DFT results

According to r2SCAN+U, CoO2 (space group I-42d) has a mass density of 2.64 g/cm^3.
At the r2SCAN+rVV10 level, monoclinic sodium antimony disulfide shows an atomic volume of 24 A^3/atom. In experiments on NaSbS2 (P-1), the volume is 23.95 Å³/atom (diffraction).
According to r2SCAN meta-GGA, Fe5Co8Si3 (space group Pm-3m) has a mass density of 7.81 g/cm^3, an energy relative to the most stable decomposition products of 12 meV per atom, a cohesive energy of 5.05 eV/atom and a DOS(EF) of 0.24 per eV per atom.
At the r2SCAN+rVV10 level, TlSbTeSe (space group P21/m) shows a formation energy of -0.3 eV/atom.
At the r2SCAN meta-GGA level, Fe5Na2O8 (space group P-4) shows a mass density of 3.76 g/cm^3, an energy relative to the most stable decomposition products of 112 meV per atom, a cohesive energy of 4.82 eV/atom and a DOS(EF) of 0.20 per eV per atom.
According to PBEsol+DMFT at 600 K, paramagnetic, calcite-type chromium borate (double counting: following, kelvin: 600) has a paramagnetic DFT+DMFT gap of 2.7 eV, a largest PM-state long-lived site magnetic moment along one axis calculated with DMFT of 3.0 Bohr magnetons and a largest single-axis instantaneous local moment from dynamical mean-field theory of 3.10 Bohr magnetons.
According to DFT (PBE), FeMn2F6 (space group C2/m) has a mass density of 4.00 g/cm^3, an energy relative to the most stable decomposition products of 61 meV per atom and a cohesive energy of 4.33 eV/atom.
According to r2SCAN meta-GGA, ZnSc3B4 (space group P-6m2) has a shear modulus of 55.1 GPa and an elastic modulus (E) of 145 GPa.